DFT results

According to DFT (PBEsol), Nb6TeS (P-3, No. 147) (3 + 3 superlattice) has a V/N of 16.8 A^3/atom. At the PET-OMat-S (machine-learned potential) level, Gd2Ni2SnGe (P-6m2, No. 187) (1 + 1 superlattice) shows a V/N of 20.2 A^3/atom. At the MACE-MPA-0 (machine-learned potential) level, K2ZrTiO6 (P2/m, No. 10) (2 + 2 superlattice) shows a V/N of 14.0 A^3/atom. According to DFT (PBEsol), BaS3 (Aea2, No. 41) has a V/N of 27.3 A^3/atom. Experiment gives BaS3 (P21212) a volume of 24.16 Å³/atom (diffraction). According to DFT (PBEsol), LaZnAl2Ge (I4mm) has a V/N of 19.5 A^3/atom. According to HSE06 hybrid DFT, Nb5RuGe2 (P-4m2, No. 115) has a V/N of 16.1 A^3/atom. According to PET-MAD-S 1.6 (machine-learned potential), AlGaN2 (P3m1, No. 156) (3 + 3 superlattice) has a V/N of 10.9 A^3/atom. At the DFT (PBEsol) level, HfTiIr2 (Pmma, No. 51) (2 + 2 superlattice) shows a V/N of 15.8 A^3/atom. At the DFT (PBEsol) level, BaSrCaMg (P4mm) (1 + 1 superlattice) shows a V/N of 42.6 A^3/atom. According to r2SCAN meta-GGA, hexagonal WC has a V/N of 10.5 A^3/atom. When WC (P-6m2) is measured, the volume is 10.38 Å³/atom (diffraction). According to SOGGA, Ca2CdZnSe2S2 (Pmm2, No. 25) (1 + 1 superlattice) has a V/N of 27.4 A^3/atom. At the DFT (PBEsol) level, TiNbPd4Al2 (P-3m1, No. 164) (2 + 2 superlattice) shows a V/N of 15.7 A^3/atom.